| crystal | space group | system | method | remark | calculated energy gap [eV] | measured |
|---|---|---|---|---|---|---|
| Zn2NiCu | P4/mmm | - | r2SCAN | - | 0.00 | - |
| lithium arsenide (Li3As) | Pm-3n | - | sX-LDA | - | 1.18 | - |
| Ba2ZnAsP | Ima2 | - | PBEsol | - | 0.56 | - |
| Cs2H2SeS | Pm | - | LDA | - | 2.69 | - |
| InNiPt2 | P4/mmm | - | HSE06 | - | 0.00 | - |
| lanthanum tungsten nitride (LaWN3) | Pmc2_1 | - | WC | - | 0.00 | LaWN3 (R3c): band gap = 1.2 eV (powder) |
| Fe2YSi2 | I4/mmm | - | HSE06 | - | 0.00 | - |
| Ca2MgIn3Zn4 | C222 | - | HSE06 | - | 0.00 | - |
| ZnCdMg2Te4 | Pmm2 | shear strain of +2.25% between the [010] and [100] directions | HSE06 | - | 2.35 | - |
| Mo6RuCo | Pm-3 | - | HSE06 | - | 0.00 | - |
| MgHgSe2 | P-4m2 | +3.6% biaxial strain in the (001) plane, other dimensions held | HLE16 | - | 1.34 | - |
| Rb4HCl2Br | P2/m | +1% uniaxial strain parallel to [100] | PBEsol | - | 3.44 | - |
| ZnPt2TiLa | I-4m2 | +2.25% (100) biaxial strain | HSE06 | - | 0.00 | - |
| rubidium hexabromotitanate(IV) (Rb2TiBr6) | I4/m | same cell size and shape as Rb2ZrBr6 | GW (G0W0 from HSE06) | - | 4.06 | - |
| Y6TeS12 | R-3 | - | r2SCAN | - | 0.00 | - |
| Ga3ZnLa | I4mm | - | HSE06 | - | 0.00 | - |
| KAlGe | P-6m2 | - | r²SCAN+rVV10 | - | 0.42 | - |
| magnesium iron hydride (Mg2FeH6) | Fm-3m | - | r2SCAN | - | 2.47 | - |
| NiZrTi2 | P4/mmm | same cell size and shape as Ti2NbNi | HSE06 | - | 0.00 | - |
| ZnCdH2O2F2 | Pm | - | HSE06 | - | 4.12 | - |
| ZnBeS2 | R3m | +0.8% (0001) biaxial strain | HSE06 | - | 3.98 | - |
| B2 MnPd | Pm-3m | - | HSE06 | not the ground state | 0.00 | MnPd (P4/mmm): band gap = 0 eV (metallic, no gap) |
| ordered Sr0.25Ca0.75S | R-3m | - | PBEsol | - | 2.16 | - |
| Mg2BN2Cl | C2/c | - | PBEsol0 | - | 5.44 | - |
| SnHf3O8 | P-43m | - | r2SCAN | - | 4.71 | - |
| Bi6Ga5In | P3m1 | -2% (0001) biaxial strain | LAK | - | 0.00 | - |
| Al2B4N3P3 | C222 | - | HSE06 | doubtful: the step to a band edge, which was taken from another method's bands, may not hold here | 1.18 | - |
| GaPbTlF6 | P3 | - | r²SCANh | - | 5.52 | - |
| barium hexafluorotitanate (BaTiF6) | R-3m | -1.2% uniaxial strain parallel to [11-20] | GW (G0W0 from r²SCAN) | - | 8.50 | - |
| ordered CdS0.4Se0.6 | R-3m | - | HSE06 | - | 0.50 | - |
| W2P | I4/mcm | - | HSE06 | - | 0.00 | - |
| HfZr2Ru3 | P4/mmm | -1.5% uniaxial strain along [001] | OFR2 | - | 0.00 | - |